* Bi3Sb in Pm, monoclinic, +1.5% [001] uniaxial strain: PBEsol cell parameter a 4.631 Å, cell parameter along the b axis 4.465 Å, c-axis lattice parameter 6.558 Å, mass per unit volume 9.185 g/cm^3, mean distance to the closest neighbouring atom 3.011 Å, shortest center-to-vertex distance in the Sb coordination polyhedron 2.983 Å
* Nb4VC2N3 in P-6m2: PBE mean density of states in a window of roughly ±0.2 eV centred on E_F 0.483 states/eV per atom
* SnSiO4 in P2_1, monoclinic, ε_biax = +0.5% in the (010) plane: SevenNet-l3i5+D3(BJ) (machine-learned potential) strain energy 0.137 meV atom⁻¹, mean in-plane stress (negative in compression) 0.293 GPa
* CoFe in P-6m2, -1.5% biaxial strain in the (0001) plane: MEAM (force field) volume per atom 11.2 Å³/atom [experiment: unstrained CoFe (Pm-3m): volume 11.66 Å³/atom (diffraction)]
* 1T-HfSe2 in P-3m1, trigonal: PET-MAD-S 1.6+D3(BJ) (machine-learned potential) bulk modulus B 41 GPa
* Sr4ZrTi3O12 in Pmmm, at 6 GPa: r2SCAN theoretical lowest direct bandgap 2.679 eV
* BaCuF4 in Cmc2_1, orthorhombic, +1% [100] uniaxial strain: PBEsol volume per atom 14.1 Å³/atom [experiment: unstrained BaCuF4 (Cmc21): volume 14.46 Å³/atom (diffraction)]
* GaP2N3 in Cmcm, orthorhombic: r2SCAN theoretical energy band gap 0.00 eV
* ScGaO3 in R32, rhombohedral: MACE-MPA-0 (machine-learned potential) modulus of rigidity (Hill average) 76.42 GPa, Hill-averaged Young's modulus 200.5 GPa, elastic stiffness c11 304.9 GPa, elastic stiffness c12 140.8 GPa, elastic stiffness c13 112.0 GPa, elastic stiffness c33 264.7 GPa
* TiNbRu2 in Fm-3m, cubic: PBEsol heat of formation -0.45 eV per atom
* Zn3CTe in Pmmm, orthorhombic: PET-OMAD-S (machine-learned potential) volume per atom 17.1 Å³/atom
* Ga2NP in P3m1, trigonal, ε_biax = +1.5% in the (0001) plane: revPBE (remark: doubtful: it includes the strain energy of another functional's geometry) strain energy -0.541 meV atom⁻¹
* MoReSn2Te8 in P3m1, trigonal: LDA mean density of states in a window of roughly ±0.4 eV centred on E_F 0.551 states/eV per atom
* Ga2PAs in P3m1, trigonal: PBE electron effective mass m* 0.06 m_0
* HfTi2Nb2N5 in R3m, rhombohedral, +2% strain along [0001], no Poisson relaxation: PBE (remark: doubtful) mean density of states in a window of roughly ±0.2 eV centred on E_F 0.400 states/eV per atom
* MnCoPt4Al2 in R-3m, rhombohedral: PBE magnetization M 0.73 μB/atom
* HfZrVN3 in Imm2, orthorhombic, ε_biax = -1% in the (001) plane: SevenNet-l3i5 (machine-learned potential) volume per atom 10.9 Å³/atom
* MoHfP2 in P-3m1: r2SCAN mean density of states in a window of roughly ±0.2 eV centred on E_F 0.387 states/eV per atom
* CsSnI2Br in Imma, orthorhombic, Imma-ordered: SevenNet-0+D3(BJ) (machine-learned potential) transverse wave speed c_T in a polycrystalline solid 1.350 km/s, Debye temperature from elastic constants 127.1 K
* ZrSiO4 in F-43m, cubic: SCAN theoretical lowest direct bandgap 5.386 eV
* Na2VO3 in Cmc21: r2SCAN maximum local spin moment 0.993 μB
* Mo5B2Si in I4/mcm, tetragonal: r2SCAN cell parameter a 6.021 Å, c-axis lattice parameter 11.10 Å, mass per unit volume 8.742 g/cm^3, mean distance to the closest neighbouring atom 2.292 Å, shortest center-to-vertex distance in the B coordination polyhedron 2.039 Å, maximum distance from B to its first-shell neighbors 2.400 Å [experiment: a = 6.01, c = 11.049 Å (diffraction), density 8.8 g/cm³ (T2, tetragonal D8)]
* Cd4Se3Te in P3m1, trigonal, -3% [0001] uniaxial strain: bond-order (force field) lowest zone-centre optic mode frequency (negative when imaginary) 33.99 cm-1
* V2SiGe in Pmmm, orthorhombic: r2SCAN (remark: doubtful) average Fermi velocity 4.381 10⁵ m/s
* Hf5CN4 in R-3m, rhombohedral, ε_biax = -2.4% in the (0001) plane: PET-OMAD-S (machine-learned potential) volume per atom 11.2 Å³/atom
* Zr3Ti4N7 in Immm, orthorhombic, -3% (100) biaxial strain, out-of-plane dimension fixed: PBE mean density of states in a window of roughly ±0.4 eV centred on E_F 0.367 states/eV per atom, strain energy 41.65 meV atom⁻¹, mean in-plane stress (negative in compression) -21.89 GPa
* Sr2ZrRuO6 in I4/m, +3% biaxial strain in the (001) plane: PBEsol theoretical energy band gap 0.00 eV
* NaLiAs2Se4 in Cm, monoclinic, -2% [010] uniaxial strain: PBEsol theoretical lowest direct bandgap 0.588 eV
* GeSi3C4 in R3m, rhombohedral: GFN1-xTB (tight binding) (remark: doubtful: it relaxed to a cell whose proportions differ from the given one's by over 8%) volume per atom 12.4 Å³/atom
* Sc3In2N5 in I4/mmm, tetragonal, ε_biax = +0.5% in the (001) plane: HSE06 theoretical lowest direct bandgap 1.455 eV
* Ga7P3Sb4 in R3m, rhombohedral: PET-MAD-S 1.6+D3(BJ) (machine-learned potential) heat of formation -0.27 eV per atom
* WMo4 in Fmmm, +2% biaxial strain in the (001) plane: MACE-MPA-0 (machine-learned potential) strain energy 17.19 meV atom⁻¹, mean in-plane stress (negative in compression) 8.431 GPa